Simulation summary

| Compound | Space group | Case | measured | Theory | Calculated bandgap energy [eV] |
|---|---|---|---|---|---|
| rock-salt indium(III) arsenide | Fm3̄m, No. 225 | -2% biaxial strain in the (001) plane | unstrained InAs (F-43m): band gap 0.36 eV | HISS | 0.00 |
| YAgSe2 | P212121 | - | - | DD-r²SCANH | 2.33 |
| Pt6SnPb5 | R32 | -2.25% biaxial strain in the (0001) plane | - | AM05 | 0.00 |
| PoCl | C2/m | +2.25% biaxial strain in the (001) plane, other dimensions held | - | HISS | 1.24 |
| orthorhombic TiW₂Al | Imm2, No. 44 | - | - | vdW-DF | 0.00 |
| cubic ScY₃S₄ | Pm3̄m, No. 221 | - | - | LDA | 0.00 |
| TiTa3Nb2C6 | P3m1 | - | - | HSE | 0.00 |
| orthorhombic Ti₂HfSiO₈ | Imm2, No. 44 | - | - | HSE | 3.42 |